DFT results

Formula & Symmetry & Case & Theory & Remark & Result & measured \\
\hline
SrMoIr & P4/nmm & - & PET-OMAD-S (machine-learned potential) & - & lowest zone-center optical phonon frequency (negative if imaginary) 87.45 1/cm & - \\
AgCIrY2 & P4/mmm & - & vdW-DF-cx & - & density of electronic states g(E) within roughly 0.4 eV on either side of the Fermi level 0.370 states/eV per atom & - \\
HfSH2 & I4mm & - & GLLB-SC & - & calculated direct band gap 1.786 eV & - \\
AgCdGeNaSe4 & I-4 & uniaxial strain ε = +1% along [100] & DFT-r2SCAN & - & V/N 27.5 Å^3/atom & - \\
rock-salt GaN & Fm-3m & +1% uniaxial strain along [001] & DFT-PBEsol & - & lowest zone-center optical phonon frequency (negative if imaginary) 183.3 1/cm; average κL at 300 K 8.312 W/mK; lattice contribution to the thermal conductivity normal to the c axis at 300 K 8.387 W/mK; κph ∥ c at 300 K 8.162 W/mK; Tr(κL)/3 at 300 K with zero isotopic mass variance 8.354 W/mK & GaN (P63mc): thermal conductivity 2 W/(cm K) (single crystal, 1e+18 carriers per cm³, in the basal plane, 298 K, n-type, laser flash); unstrained GaN (P63mc): thermal conductivity 230 W/(m K) (295 K); unstrained GaN (wurtzite, P63mc): thermal conductivity 225 W/(m K) (along c, low defect density, natural isotopes) \\
IrMnV & P6_3/mmc & - & SevenNet-0 (machine-learned potential) & - & lowest zone-center optical phonon frequency (negative if imaginary) -79.31 1/cm & - \\
KN3 & P4/mmm & - & DFT-PBEsol & - & V/N 17.0 Å^3/atom & KN3 (I4/mcm): volume 16.62 Å³/atom (diffraction) \\
HfO6Sc2Sr & P-3m1 & - & DFT-r2SCAN & - & me* 1.07 m_e & - \\
OSn & Pmn2_1 & sheared by +1.5% between the [100] and [010] axes & r2SCAN+rVV10 & without LO-TO splitting & top zone-centre optical mode 527 1/cm & - \\
Rb2MgC2O6 & R-3m & - & optB88-vdW & - & V/N 13.1 Å^3/atom & - \\
Cl6CsSnY & P312 & -0.75% (0001) biaxial strain & PET-OMAD-S (machine-learned potential) & - & V/N 36.4 Å^3/atom & - \\
Mg2Pb2S5Sn & R3m & - & DFT-PBEsol & - & formation enthalpy -0.86 eV per atom & - \\
GaHPRb & P6_3mc & - & DFT-PBEsol & - & C33 54.36 GPa; C44 26.45 GPa; Poisson's ratio from the Hill-averaged bulk and shear moduli 0.226; longitudinal sound velocity vl (polycrystalline) 4.523 km/s; transverse wave speed cT in a polycrystalline solid 2.691 km/s; θD from the mean sound velocity 321.5 K & - \\
In2O3 & R-3 & sheared by +0.75% between the [11-20] and [1-100] axes & DFT-r2SCAN & - & elastic strain energy 0.186 meV/atom; shear stress component 0.591 GPa & - \\
NbSi4Ti & P-1 & - & DFT-r2SCAN & - & density of electronic states g(E) within roughly 0.4 eV on either side of the Fermi level 0.393 states/eV per atom; maximum phonon frequency at Γ (simulation cell) 460.6 1/cm; formation energy referenced to the Cmcm phases of NbSi2 and TiSi2 5.383 meV/atom & - \\
CuNiO2 & C2/m & - & DFT-HSE06 & doubtful: it relaxed to a cell whose proportions differ from the given one's by over 8% & calculated energy band gap 0.86 eV & CuNiO2 (phase not stated): band gap 2.4 eV (sol-gel film, grain size 115 nm) \\